Calculated properties

Crystal & Symmetry & Case & Theory & Remark & Result & experiment \\
\hline
CaZrB$_4$C$_4$ & P4/m & - & MACE-MPA-0 (machine-learned potential) & - & V/N 9.6 Å³/atom & - \\
ordered ZrTa$_{0.5}$Nb$_{0.5}$S$_2$Se$_2$ & - & sheet, in-plane strain: +1.5%, biaxial & DFT (LDA) & doubtful & E$_{vac}$ − E$_F$ 5.45 eV & - \\
MgZnO2 & P3m1 & +2% biaxial strain in the (0001) plane & DFT-r2SCAN & - & computed band gap 2.22 eV & MgZnO2 (alloy, P63mc): band gap = 4.5 eV (film) \\
HfSn$_3$S$_2$Se$_6$ & P3m1 & (0001)-plane biaxial strain: +1.6% & PBE+D3(BJ) & doubtful & directionally averaged hole effective mass (harmonic mean) 0.538 m_0 & - \\
MoRu & P$\bar{6}$m2 & (0001)-plane biaxial strain: -0.8% & DFT (LDA) & - & computed band gap 0.00 eV & unstrained Mo0.5Ru0.5 (alloy): band gap = 0 eV (a metal, no gap) \\
Ti$_2$ZnSn & Pmmm & at 1.5 GPa & r2SCAN+rVV10 & - & electronic DOS in a window of about ±0.2 eV centered on the Fermi energy 0.660 states/eV per atom; average v$_F$ 3.626 10⁵ m/s & - \\
Ni$_2$InSb & P4/mmm & - & DFT-PBE & - & average v$_F$ 4.918 10⁵ m/s & - \\
PbSe (lead(II) selenide) & - & sheet, uniaxially strained in-plane by +0.5%, normal to a shortest lattice vector & GFN1-xTB (tight binding) & - & elastic strain energy 0.123 meV atom⁻¹; uniaxial stress (tension positive) 0.185 N/m & - \\